DFT results

When GdAlO3 in P63/mmc is calculated with hybrid DFT (HSE06), the calculated minimum direct band gap is 5.46 eV. In experiments on GdAlO3 (Pnma), the optical gap is 7.08 eV (host exciton energy).

When LiCoPt2 in P4/mmm, #123 is calculated with DFT (r2SCAN), the V/N is 13 Å³ per atom.

We ran DFT (r2SCAN) on a (10-10)-oriented surface of Sr3MgGe5O14 in P321, #150 and found that its ionization energy is 6.5 eV.

When Y23HfTaMo3O48 in P1, #1 is calculated with DFT (r2SCAN), the incompressibility is 159 GPa.

We ran r2SCAN+rVV10 on Ba7LaCoFe3S16 in Pm and found that its magnetic moment is 0.1 μ_B/atom.

When YZr2O5Cl in P-3m1, #164 is calculated with r2SCAN+rVV10, the formation enthalpy is -3.7 eV per atom.

When a (11-20)-oriented surface of Pt6Ga5Sn in P-62m, #189 (slab: large) is calculated with RPBE, the adsorption energy of atomic hydrogen at the GGA-RPBE level is -0.02 eV.

We ran DFT (r2SCAN) on a (011)-oriented surface of MnP-type cobalt monophosphide (remark: on (011), next to Co) and found that its H2 dissociation barrier starting from the gas-phase molecule at the r2SCAN level is 0.46 eV, its energy of the H2 dissociation transition state with the r2SCAN functional is 0.46 eV and its r2SCAN energy of H2 fragments coadsorbed on neighboring sites is 0.46 eV.

We ran hybrid DFT (HSE06) on Cs8Rb2AgCu4Nb4AsTe20 in C2, #5 and found that its calculated band gap Eg is 0.8 eV.

When Zn2SiS4 in I-4, #82 is calculated with DD-RSH-CAM with spin-orbit coupling, the calculated DD-RSH-CAM minimum direct gap minus fundamental gap is 0.13 eV.

We ran DFT (r2SCAN) on CsTiV2W8Si22N44 in Pm, #6 and found that its shear modulus μ is 44 GPa and its elastic modulus (E) is 109 GPa.

We ran r2SCAN+D4 on a neutral nitrogen vacancy in ThSi2N2 in P-3m1, #164 and found that its net magnetic moment of the vacancy supercell relative to the pristine supercell is 0.00 μ_B.

When chalcopyrite CaGeN2 is calculated with DFT (PBEsol), the magnetic moment is 0.0 μ_B/atom.

We ran hybrid DFT (HSE06) on CaYCuHgO4 in P2/m, #10 and found that its formation enthalpy is -2.1 eV per atom.

We ran the study of adsorption in the RPA (on RPBE's orbitals and structures) on a (11-1)-oriented surface of Pt3Ga2Si4 in C2/m, #12 and found that its ΔE_RPA(top − best non-top site) for CO is -0.11 eV.

When NaMg11Hf11TiB48 in P6/mmm, #191 is calculated with DFT (PBEsol), the formation enthalpy is -0.6 eV per atom.

When Zn2Te3O8 in C2/c, #15 is calculated with r2SCAN+U, scaled to measurement, the r2SCAN+U-derived photon energy of Mn(II) emission is 1.69 eV.

We ran r2SCAN+U on a (10-14)-oriented surface of CaVO2 in R-3m, #166 (on: cation) and found that its adsorption energy of CO at a cation site is -1.17 eV.

When Sr4LaSbTe2Se2 in R3m, #160 is calculated with r2SCAN+rVV10, the incompressibility is 43 GPa.

We ran r2SCAN+rVV10 on La5RhTe4 in P4/nmm, #129 and found that its density is 6.66 g/cm^3, its decomposition energy ΔEd (compound minus competing phases) is 40 meV atom⁻¹, its cohesion energy is 5.29 eV per atom and its density of states at the Fermi level is 0.60 per eV per atom.

We ran LAK on Be13Al2Si13P28 in P1, #1 and found that its density is 2.42 g/cm^3 and its decomposition energy ΔEd (compound minus competing phases) is 25 meV atom⁻¹.

When Eu2CBi in Cc is calculated with r2SCAN+rVV10, the incompressibility is 36 GPa.

When Sc2B3C in Pmma, #51 is calculated with DFT (r2SCAN), the density is 3.93 g/cm^3, the decomposition energy ΔEd (compound minus competing phases) is -26 meV atom⁻¹, the cohesion energy is 6.53 eV per atom and the density of states at the Fermi level is 0.22 per eV per atom.

We ran r2SCAN+D4 on Bi(TeO3)Cl in Pnma, #62 and found that its V/N is 18 Å³ per atom.

When Be11PtSe12 in Fdd2, #43 is calculated with DFT (r2SCAN), the formation enthalpy is -0.5 eV per atom.

When NaOH·H2O in P21/c, #14 is calculated with r2SCAN+rVV10, the shear modulus μ is 14 GPa and the elastic modulus (E) is 35 GPa.

When ThOs2P2 in Pnma, #62 (elements: metals) is calculated with DFT (r2SCAN) (remark: another defect is cheaper), the ΔE for the lowest-energy site swap of two unlike atoms is 7.19 eV.

When CsMgAlS3 in C2221, #20 is calculated with r2SCAN+rVV10, the density is 2.78 g/cm^3, the decomposition energy ΔEd (compound minus competing phases) is 148 meV atom⁻¹ and the cohesion energy is 4.05 eV per atom.

When Cu7Se4 in P-1 is calculated with DFT (r2SCAN), the shear modulus μ is 12 GPa and the elastic modulus (E) is 33 GPa.

When Mg3Al2O6 in R-3m is calculated with DFT (r2SCAN), the incompressibility is 111 GPa.

We ran DFT (r2SCAN) on MoSi2-type Au2Al and found that its formation enthalpy is -0.3 eV per atom. As measured, Au2Al (γ) has a formation enthalpy of -104.7 kJ/mol.

When 1T-TaSe2 in P-3m1 is calculated with DFT (r2SCAN), the density is 8.07 g/cm^3, the decomposition energy ΔEd (compound minus competing phases) is 34 meV atom⁻¹, the cohesion energy is 5.25 eV per atom and the density of states at the Fermi level is 0.56 per eV per atom. Experimentally, it has a density of 8.569 g/cm³ (1T).